Computed values

W10Sb3Se17 (Pm) by r²SCAN+rVV10 -> formation energy from the elements -0.4 eV atom⁻¹
Ba3ZrTi2N6 (Pmmn, no. 59) by DFT-r2SCAN -> shear modulus μ 47 GPa, modulus of elasticity 123 GPa
Ni3Te (P63/mmc, no. 194), (10-11) slab by r²SCAN+rVV10 -> specific surface energy 0.9 J m-2
Ca3Ga3SbSi2O14 (P321, no. 150), (11-21) slab by DFT-r2SCAN (remark: may be polar) -> specific surface energy 1.2 J m-2
Hf3SiO8 (I-42m, no. 121) by DFT-HSE06 -> calculated VBM–CBM gap 6.3 eV
FeAsO4 (P3121, no. 152) by r²SCAN+U -> cell volume per atom 15 Å³/atom; vs experiment: FeAsO4 (P21/c): volume 12.36 Å³/atom (diffraction)
Sc5Si3 (P63/mcm, no. 193) by DFT-r2SCAN -> crystallographic density Dx 3.27 g/cm3, decomposition energy (negative if stable) -89 meV per atom, cohesion energy 5.07 eV atom⁻¹, N(EF) 0.60 per eV per atom; vs experiment: density 3.299 g/cm³ (X-ray)
TiB4O2N4 (P-1) by r²SCANh -> magnetic moment per atom 0.0 μB/atom
ZnGa2GeN4 (I-42m, no. 121) by DFT-r2SCAN -> formation energy from the elements -0.5 eV atom⁻¹
alpha-PbO2-type GeO2 (Pbcn) by r²SCAN+rVV10 -> average electron effective mass 0.25 m_0
La11TcTe12S6 (Cm, no. 8) by r²SCANh -> cell volume per atom 33 Å³/atom
Zr5CuHg4 (P4/m, no. 83), no spin by DFT-r2SCAN -> formation energy from the elements -0.2 eV atom⁻¹
ordered NaAlSiTeSe2.5S0.5 (P1, no. 1) by DFT-HSE06 -> calculated smallest valence-to-conduction band separation at the same k-point 2.65 eV, calculated fundamental gap including spin–orbit effects 2.64 eV
Sr2Mg2As2Se (R-3m, no. 166) by DFT-r2SCAN -> cell volume per atom 27 Å³/atom
Li2Al2SiAs4 (Pnma, no. 62) by DFT-r2SCAN -> bulk modulus B 59 GPa
Na14Li (I4/m), (001) surface by DFT-r2SCAN -> specific surface energy 0.2 J m-2
Cs2Ag (P-3m1, no. 164) by r²SCAN+rVV10 (remark: the magnetic order is undecided) -> magnetic moment per atom 0.2 μB/atom
VW2ReO12 (P-1, no. 2) by DFT-r2SCAN -> bulk modulus B 42 GPa
Mg2Ta5C6 (R-3m, no. 166) by DFT-r2SCAN -> cell volume per atom 12 Å³/atom
Tl3SbTe3 (P213, no. 198) by DFT-r2SCAN -> optical dielectric constant calculated with r2SCAN 13.87
PaOBr3 (C2/m, no. 12), (20-1) slab by r²SCAN+rVV10 -> specific surface energy 0.1 J m-2
Cu23HgAs7TeS32 (P-42m, no. 111) by a learned potential, on a structure that the potential relaxed and DFT didn't -> mean atomic volume of the structure optimised with a machine-learned potential and not with DFT 18.49 Å³/atom, MLIP formation energy (MLIP-relaxed structure, no DFT relaxation) -0.253 eV atom⁻¹, energy relative to competing phases from a machine-learning potential, on a geometry optimized with the potential but not with DFT 32 meV per atom
chalcopyrite CuInSe2 by DFT-HSE06 -> calculated smallest valence-to-conduction band separation at the same k-point 0.76 eV, calculated fundamental gap including spin–orbit effects 0.67 eV; vs experiment: band gap 1.02 eV (chalcopyrite, 300 K), band gap 1.02 eV (chalcopyrite, approximate)
Ca7HgO8 (Fm-3m, no. 225) by DFT-r2SCAN -> formation energy from the elements -2.9 eV atom⁻¹